antifluorite Rb2S in Fm-3m | PBE | V/N 40.1 Å³/atom [measured: volume 37.31 Å³/atom (diffraction)]
HfGeTi2O8 in P422, no. 89 | PBE | V/N 10.1 Å³/atom
Y2Re4SiGeC2 in Amm2, at 12 GPa | r2SCAN | V/N 15.0 Å³/atom
Hg3S2Se in P3m1, at 3 GPa | PBEsol | V/N 25.4 Å³/atom
2H-SnS2 in P-3m1, no. 164, -2.4% (0001) biaxial strain | LDA | V/N 21.2 Å³/atom
MoWS2Se2 in Pm, no. 6, -3% (001) biaxial strain | GFN1-xTB (tight binding) (remark: doubtful: it relaxed to a cell whose proportions differ from the given one's by over 8%) | V/N 17.0 Å³/atom
SiSb in P63/mmc, no. 194 | PBEsol | V/N 26.2 Å³/atom
Al3NPSb in Cm | LDA | V/N 18.1 Å³/atom
Ni2Co2SiGe in P-6m2, no. 187 | PBEsol | V/N 10.8 Å³/atom
cadmium sulfide CdS in P63mc, no. 186, ε_[0001] = +0.75%, uniaxial | MACE-MPA-0 (machine-learned potential) | V/N 26.4 Å³/atom [measured: unstrained CdS (F-43m): volume 24.81 Å³/atom (diffraction)]
HfTaNb2N4 in C2/m | PBE | V/N 11.1 Å³/atom
MnFe6Pt2Co intermetallic in P4mm, no. 99 | PBEsol | V/N 11.8 Å³/atom
TiGeSiO6 in P2, no. 3, -3% (001) biaxial strain | rigid-ion Morse (force field) | V/N 16.2 Å³/atom
Cd2ZnSeTe2 in Imm2, +2% biaxial strain in the (100) plane | r2SCAN | V/N 31.5 Å³/atom
BiPd intermetallic in P63/mmc, no. 194 | PET-MAD-S 1.6 (machine-learned potential) | V/N 22.6 Å³/atom [measured: volume 22.04 Å³/atom (diffraction)]
lithium bismuth niobium oxide Li2BiNbO6 in P4/m, no. 83, at 8 GPa | PBEsol | V/N 11.4 Å³/atom
CaSrAsI in Pmm2, no. 25 | PBEsol+D3(BJ) | V/N 41.5 Å³/atom
SnGe3Te4 in C2/m | PBEsol | V/N 26.9 Å³/atom
Ni5AgSn2 intermetallic in Amm2, no. 38, at 5 GPa | PBEsol | V/N 13.0 Å³/atom
Ta2VOs intermetallic in Fm-3m, no. 225 | PET-OMat-S (machine-learned potential) | V/N 15.9 Å³/atom
LaOI in P4/nmm, no. 129 | SevenNet-0 (machine-learned potential) | V/N 28.3 Å³/atom [measured: volume 26.12 Å³/atom (diffraction)]
lutetium aluminum oxide LuAl3O6 in R3, no. 146 | MACE-MPA-0 (machine-learned potential) | V/N 9.8 Å³/atom
CsCl-type AlTi | PBE | V/N 16.2 Å³/atom
spinel In2ZnO4, ε_[001] = +1.2%, uniaxial | PET-MAD-S 1.6 (machine-learned potential) | V/N 12.7 Å³/atom